| compound | symmetry | observed | theory | calculated band gap [eV] |
|---|---|---|---|---|
| MgWO4 | I41/amd | MgWO4 (wolframite, monoclinic, P2/c): band gap = 4.06 eV | HSE06 | 5.76 |